Formula	Space group	Case	Theory	Remark	Result	experimental value
LiDySe2	R-3m, No. 166	(11-20) face, 4.0 Å film	DFT (PBEsol)	-	magnetic moment 1.25 μB/atom	-
SrCa5Zn4	P4/mmm, No. 123	(101) face, 10.8 Å film	DFT (PBEsol)	-	work function Φ 3.12 eV	-
L12 Ni3In	-	-	SevenNet-0 (machine-learned potential)	-	volume 13.0 Å^3/atom	-
Ir2Rh	Immm	(001) surface, 4.0 Å film	r2SCAN meta-GGA	-	D(E) averaged from about 0.2 eV below to about 0.2 eV above EF 1.842 states/eV per atom	-
FrYS2	R-3m, No. 166	-	DFT (PBEsol)	-	incompressibility 46 GPa	-
PtPd5	C2/m, No. 12	(010) face, 12.4 Å film	HSE06 hybrid DFT	-	calculated E_gap 0.00 eV	-
ZrWN	P4/nmm, No. 129	neutral N-site vacancy, 24-atom cell	r2SCAN meta-GGA	-	mean radial shift ⟨Δr⟩ of the defect's first neighbours (negative if inward) -0.181 angstrom; max. displacement of host atoms 0.464 angstrom	-
Ti2Co3Si	P63/mmc, No. 194	(10-10) face, 4.1 Å film	r2SCAN meta-GGA	-	calculated E_gap 0.00 eV	-
L12 Fe3Pt	-	Sn incorporated on the Pt sublattice, 1 in 8	DFT (PBEsol)	-	D(E) averaged from about 0.4 eV below to about 0.4 eV above EF 1.223 states/eV per atom; degree of spin polarisation around EF -23.62 %; maximum site-projected spin moment 2.533 μ_B	-
MgRhCuSn	F-43m, No. 216	-	HSE06 hybrid DFT	-	calculated E_gap 0.00 eV	-
In4GaPAs4	Cm, No. 8	-	HSE06 hybrid DFT	-	volume 26.7 Å^3/atom	-
Ca3Sn	P63/m, No. 176	(0001) face, 11.0 Å film	HSEsol	-	D(E) averaged from about 0.2 eV below to about 0.2 eV above EF 0.614 states/eV per atom	-
Ga2Al2B2As5P	C2, No. 5	-	PET-OMAD-S (machine-learned potential)	-	volume 19.0 Å^3/atom	-
Pb4SSeTe2	R-3m, No. 166	Cl incorporated on the Se sublattice, 1 in 4	DFT-LDA	doubtful	ΔE_sub -0.44 eV	-
Pb5Sn3SSe7	Pm, No. 6	neutral Sn self-interstitial, 32-atom cell, from the pure elements	r2SCAN+SOC	doubtful: it includes the strain energy of another functional's geometry	E_f 2.11 eV	-
W6PtNi	P4/mmm, No. 123	Mn incorporated on the Ni sublattice, 1 in 4	DFT (PBEsol)	-	ΔE_sub 0.87 eV	-
BaGa2B2O7	R32	-	SCAN	-	calculated E_gap 4.48 eV	-
Ti2Fe2IrRhAl2	P-4m2, No. 115	neutral Ir on the Al site, 32-atom cell	r2SCAN meta-GGA	doubtful: the moment doesn't fit the electron count, so bands are partly filled on this k-mesh	total spin magnetic moment of the cell 2.87 μ_B; maximum site-projected spin moment 1.534 μ_B	-
BiAlO3	Pcca, No. 54	(001) face, 4.9 Å film	HSE06 hybrid DFT	-	calculated smallest valence-to-conduction band gap at the same k-point 3.715 eV	-
TaFePt14	P4/mmm, No. 123	neutral Pt-site vacancy (site 3 of 5), 32-atom cell	r2SCAN+rVV10	doubtful	total spin magnetic moment of the cell 11.41 μ_B	-
LaZn2In	-	(001)-oriented film, about 8 Å thick (on the ordered crystal's own axes), with Sn for the outermost In	vdW-DF2	-	work function Φ 3.28 eV	-
Nb5CrMn4	P4/mmm, No. 123	(110) face, 8.6 Å film	r2SCAN meta-GGA	-	magnetic moment 0.54 μB/atom	-
CuZn2AlS4	I-42m, No. 121	Pb incorporated on the Al sublattice, 1 in 5	r2SCAN meta-GGA	-	lattice parameter a 5.379 angstrom; lattice parameter c 10.78 angstrom; mean dopant-site bond length (CN = 4) 2.661 angstrom; change in cell volume per atom 2.769 %	-
TaW3Mo8	Immm, No. 71	(001) face, 9.4 Å film	HSE06 hybrid DFT	-	D(E) averaged from about 0.2 eV below to about 0.2 eV above EF 0.674 states/eV per atom	-
Cd4S3Se	C2/m, No. 12	(010) face, 9.6 Å film	DFT-LDA	-	D(E) averaged from about 0.2 eV below to about 0.2 eV above EF 0.252 states/eV per atom	-
Y3RuAl3Sn2	P-62m, No. 189	-	PBEsol+DMFT	-	largest persistent d-electron local moment in the paramagnet 0.065 μ_B; largest instantaneous d-shell magnetic moment 1.448 μ_B; quasiparticle mass enhancement 1.025	-
Y5AgIn4	P4/mmm, No. 123	-	PET-MAD-S 1.6 (machine-learned potential)	-	formation energy -0.58 eV per atom	-
stannite-type Cu2HgGeS4	-	Bi incorporated on the Cu sublattice, 1 in 8	DFT-LDA	doubtful: it includes the strain energy of another functional's geometry	ΔE_sub 2.89 eV	-
ZnTe	F-43m	(110) surface, 8.6 Å film	optB86b-vdW	-	electron affinity χ 3.58 eV	ZnTe (F-43m): electron affinity = 3.53 eV
Ca2CuGa3Al4	C222, No. 21	In incorporated on the Ga sublattice (5-fold site), 1 in 9	DFT (PBEsol)	-	D(E) averaged from about 0.4 eV below to about 0.4 eV above EF 0.277 states/eV per atom	-
La5Y3S8	R-3m, No. 166	-	PET-MAD-S 1.6+D3(BJ) (machine-learned potential)	-	formation energy -2.48 eV per atom	-
Hf2ZrNbS8	Pm, No. 6	-	r2SCAN+D3(BJ)	-	D(E) averaged from about 0.4 eV below to about 0.4 eV above EF 0.303 states/eV per atom	-